DFT results

With r²SCAN, we obtain for Sc₄FeGa₁₂ in Im3̄m a site magnetic moment (max.) of 2.05 Bohr magnetons, a saturation magnetisation μ_0M_s of 0.07 T, a spin polarization ratio at the Fermi energy (absolute value) of 38 % and an energy advantage of parallel spin alignment over the best alternative arrangement of 29 meV per magnetic atom.

Calculations on Li₂IrTeSe₅ in P2₁/c with HSE06 yield a site magnetic moment (max.) of 0.18 Bohr magnetons and a saturation magnetisation μ_0M_s of 0.06 T.

With r2SCAN+U, we obtain for BaNiInO₄ in P31c (remark: the magnetic order is undecided) a site magnetic moment (max.) of 1.65 Bohr magnetons, a saturation magnetisation μ_0M_s of 0.13 T, a spin polarization ratio at the Fermi energy (absolute value) of 100 % and an energy advantage of parallel spin alignment over the best alternative arrangement of 0.0 meV per magnetic atom.

With r²SCAN, we obtain for LiCuMn₃Te₄ in Pna2₁ a site magnetic moment (max.) of 4.46 Bohr magnetons, a saturation magnetisation μ_0M_s of 0.00 T and an energy advantage of parallel spin alignment over the best alternative arrangement of -93 meV per magnetic atom.

With r2SCAN+rVV10, we obtain for In₂CrTe₆ in C2/m a site magnetic moment (max.) of 3.53 Bohr magnetons, a saturation magnetisation μ_0M_s of 0.16 T, a spin polarization ratio at the Fermi energy (absolute value) of 69 % and an energy advantage of parallel spin alignment over the best alternative arrangement of 18 meV per magnetic atom.

With r2SCAN+U, we obtain for Sr₃MnTc₂O₉ in C2/c a site magnetic moment (max.) of 3.23 Bohr magnetons, a saturation magnetisation μ_0M_s of 0.00 T and a spin polarization ratio at the Fermi energy (absolute value) of 0.00 %.

With r²SCAN, we obtain for V2NiSb2 in P-6m2 a site magnetic moment (max.) of 2.12 Bohr magnetons, a saturation magnetisation μ_0M_s of 0.00 T, a spin polarization ratio at the Fermi energy (absolute value) of 0.00 % and an energy advantage of parallel spin alignment over the best alternative arrangement of -183 meV per magnetic atom.

With r2SCAN+rVV10, we obtain for GdBi3O6 in Pnna (remark: the magnetic order is undecided) a site magnetic moment (max.) of 6.84 Bohr magnetons, a saturation magnetisation μ_0M_s of 0.00 T and an energy advantage of parallel spin alignment over the best alternative arrangement of -2 meV per magnetic atom.

Calculations on CoPdGe in Pnma with r²SCAN yield a site magnetic moment (max.) of 0.92 Bohr magnetons, a saturation magnetisation μ_0M_s of 0.24 T, a spin polarization ratio at the Fermi energy (absolute value) of 52 % and an energy advantage of parallel spin alignment over the best alternative arrangement of 13 meV per magnetic atom.

With r²SCAN, we obtain for Sr₂RuIO₆ in R3̄ (remark: the magnetic order is undecided) a site magnetic moment (max.) of 1.43 Bohr magnetons, a saturation magnetisation μ_0M_s of 0.07 T and an energy advantage of parallel spin alignment over the best alternative arrangement of -96 meV per magnetic atom.

With r²SCAN, we obtain for alpha-NiS in P63/mmc a site magnetic moment (max.) of 1.21 Bohr magnetons, a saturation magnetisation μ_0M_s of 0.00 T and an energy advantage of parallel spin alignment over the best alternative arrangement of -271 meV per magnetic atom. In experiments on it, the ordered moment is 1.5 μB (for Ni, just below the first-order magnetic transition).

With r2SCAN+U, we obtain for iron(III) vanadate (FeVO₄) in P4̄2₁m a site magnetic moment (max.) of 3.92 Bohr magnetons, a saturation magnetisation μ_0M_s of 0.00 T and an energy advantage of parallel spin alignment over the best alternative arrangement of -74 meV per magnetic atom. When FeVO4 (P-1) is measured, the ordered moment is 4.51 μB (for Fe, the largest of three sites, along the ellipse's major axis, at 2 K, by neutron diffraction).

With r²SCAN, we obtain for YCoHfN3 in Cm (remark: the magnetic order is undecided) a site magnetic moment (max.) of 0.92 Bohr magnetons, a saturation magnetisation μ_0M_s of 0.17 T, a spin polarization ratio at the Fermi energy (absolute value) of 99 % and an energy advantage of parallel spin alignment over the best alternative arrangement of 2.3 meV per magnetic atom.

Calculations on lithium iron arsenide (LiFeAs) in P4/nmm with r²SCAN yield a site magnetic moment (max.) of 2.82 Bohr magnetons, a saturation magnetisation μ_0M_s of 0.00 T, a spin polarization ratio at the Fermi energy (absolute value) of 0.00 % and an energy advantage of parallel spin alignment over the best alternative arrangement of -121 meV per magnetic atom.

With r²SCAN, we obtain for Ag₅(HF₂)₂F₈ in C2/m a site magnetic moment (max.) of 0.56 Bohr magnetons, a saturation magnetisation μ_0M_s of 0.00 T and an energy advantage of parallel spin alignment over the best alternative arrangement of -21 meV per magnetic atom.

With r2SCAN+rVV10, we obtain for ZrMo₂O₇ in Pnna (remark: the magnetic order is undecided) a site magnetic moment (max.) of 0.23 Bohr magnetons, a saturation magnetisation μ_0M_s of 0.08 T, a spin polarization ratio at the Fermi energy (absolute value) of 23 % and an energy advantage of parallel spin alignment over the best alternative arrangement of 0.0 meV per magnetic atom.

With r²SCAN, we obtain for Li₂NbF₆ in P3̄1m (remark: the magnetic order is undecided) a site magnetic moment (max.) of 0.50 Bohr magnetons, a saturation magnetisation μ_0M_s of 0.12 T and an energy advantage of parallel spin alignment over the best alternative arrangement of 0.0 meV per magnetic atom.

With r2SCAN+rVV10, we obtain for KMn₄As₃ in P4/mmm a site magnetic moment (max.) of 3.93 Bohr magnetons, a saturation magnetisation μ_0M_s of 0.00 T and an energy advantage of parallel spin alignment over the best alternative arrangement of -387.7 meV per magnetic atom.

With r2SCAN+rVV10, we obtain for Cu₆Sn₅O₁₆ in P1̄ a site magnetic moment (max.) of 0.60 Bohr magnetons, a saturation magnetisation μ_0M_s of 0.00 T and an energy advantage of parallel spin alignment over the best alternative arrangement of -59.3 meV per magnetic atom.

With r²SCAN, we obtain for WMoMn2 in Fm-3m a site magnetic moment (max.) of 2.48 Bohr magnetons, a saturation magnetisation μ_0M_s of 0.58 T, a spin polarization ratio at the Fermi energy (absolute value) of 59 % and an energy advantage of parallel spin alignment over the best alternative arrangement of 74 meV per magnetic atom.

With r2SCAN+rVV10, we obtain for YBiCo₂Se₅ in P2₁/m a site magnetic moment (max.) of 2.32 Bohr magnetons, a saturation magnetisation μ_0M_s of 0.00 T, a spin polarization ratio at the Fermi energy (absolute value) of 0.00 % and an energy advantage of parallel spin alignment over the best alternative arrangement of -121 meV per magnetic atom.

Calculations on Na₄CrF₆ in P4/mmm with r2SCAN+U yield a site magnetic moment (max.) of 2.82 Bohr magnetons, a saturation magnetisation μ_0M_s of 0.00 T and an energy advantage of parallel spin alignment over the best alternative arrangement of -45 meV per magnetic atom.

With r2SCAN+U, we obtain for FeP₂TeO₈ in P1̄ a site magnetic moment (max.) of 3.33 Bohr magnetons, a saturation magnetisation μ_0M_s of 0.00 T and an energy advantage of parallel spin alignment over the best alternative arrangement of -1 meV per magnetic atom.

Calculations on V2SnC MAX phase in P63/mmc with r²SCAN (remark: the magnetic order is undecided) yield a site magnetic moment (max.) of 0.31 Bohr magnetons, a saturation magnetisation μ_0M_s of 0.00 T, a spin polarization ratio at the Fermi energy (absolute value) of 0.00 % and an energy advantage of parallel spin alignment over the best alternative arrangement of -1 meV per magnetic atom.

Calculations on Li₃NiMnAlMo₂O₈ in C222 with r2SCAN+U yield a site magnetic moment (max.) of 4.13 Bohr magnetons, a saturation magnetisation μ_0M_s of 0.00 T and an energy advantage of parallel spin alignment over the best alternative arrangement of -127 meV per magnetic atom.

With r²SCAN, we obtain for Sc₃Co₃GaGe₂ in P6̄2m a site magnetic moment (max.) of 1.53 Bohr magnetons, a saturation magnetisation μ_0M_s of 0.00 T, a spin polarization ratio at the Fermi energy (absolute value) of 0.00 % and an energy advantage of parallel spin alignment over the best alternative arrangement of -78 meV per magnetic atom.

With r2SCAN+rVV10, we obtain for AgHg₂FeTe₄ in I4̄2m a site magnetic moment (max.) of 3.51 Bohr magnetons, a saturation magnetisation μ_0M_s of 0.00 T and an energy advantage of parallel spin alignment over the best alternative arrangement of -109.8 meV per magnetic atom.

With r²SCAN, we obtain for VCo₂Pt in I4̄m2 a site magnetic moment (max.) of 1.79 Bohr magnetons, a saturation magnetisation μ_0M_s of 0.50 T and a spin polarization ratio at the Fermi energy (absolute value) of 28 %.

Calculations on InRuO₃ in R32 with r²SCAN (remark: the magnetic order is undecided) yield a site magnetic moment (max.) of 0.62 Bohr magnetons, a saturation magnetisation μ_0M_s of 0.00 T, a spin polarization ratio at the Fermi energy (absolute value) of 0.00 % and an energy advantage of parallel spin alignment over the best alternative arrangement of -1 meV per magnetic atom.

Calculations on La₂PdIrO₆ in C2/m with r²SCAN yield a site magnetic moment (max.) of 0.44 Bohr magnetons, a saturation magnetisation μ_0M_s of 0.00 T and an energy advantage of parallel spin alignment over the best alternative arrangement of -11 meV per magnetic atom.

Calculations on Ca2Gd2O5 in P63/mmc with r²SCAN yield a site magnetic moment (max.) of 6.89 Bohr magnetons, a saturation magnetisation μ_0M_s of 0.00 T and an energy advantage of parallel spin alignment over the best alternative arrangement of -1 meV per magnetic atom.

Calculations on Mg₃Mo₂O₆ in C2/c with r2SCAN+U yield a site magnetic moment (max.) of 1.69 Bohr magnetons and a saturation magnetisation μ_0M_s of 0.00 T.